According to PBE+D3(BJ), an isolated sheet of trigonal HfSeS [P3m1] (2 layers) has a calculated energy band gap of 0.65 eV.
At the DFT-PBE level, Si replacing P in cubic In₄AsP₃ [P-43m] (1 in 12) (remark: doubtful) shows a substitution energy of 1.57 eV.
According to DFT-PBEsol, a sheet of SbOBr has an ionization potential of 6.65 eV.
According to DFT-PBE, the (11-20) face of trigonal titanium niobium aluminum carbide Ti₃NbAl₂C₂ [P3m1] (7.7 Å film) has an electronic density of states near the Fermi level (within about 0.2 eV) of 0.701 states/eV per atom.
According to PET-OMAD-S (machine-learned potential), orthorhombic Ag₂Ta₂S₃Te₃ [Amm2] has a formation energy per atom of -0.42 eV atom⁻¹.
According to MACE-MPA-0+D3(BJ) (machine-learned potential), orthorhombic Hf₃Zr₃Si₂O₁₆ [F222] has a modulus of rigidity (Hill average) of 88.95 GPa, an E_VRH of 237.7 GPa, an ω_max(Γ) of the simulation cell of 798.4 cm-1, an energy relative to the composition-weighted average of Zr₃SiO₈ and Hf₃SiO₈ in their P-43m forms of 2.868 meV atom⁻¹, a Voigt-Reuss-Hill Poisson ratio ν_VRH of 0.336 and a longitudinal sound velocity vl (polycrystalline) of 7.037 km/s.
According to DFT-PBEsol, the (001) face of monoclinic CoNiGeSi [P2₁] (4.5 Å film) has an electronic density of states near the Fermi level (within about 0.2 eV) of 0.618 states/eV per atom.
In the lab, the (100) surface of Ga2O3 (C2/m) shows an electron affinity of 4 eV (single crystal, (100) face, photoemission spectroscopy). According to DFT-PBE, the (100) face of monoclinic Ga₂O₃ (6.0 Å film) has an electron affinity of 4.94 eV.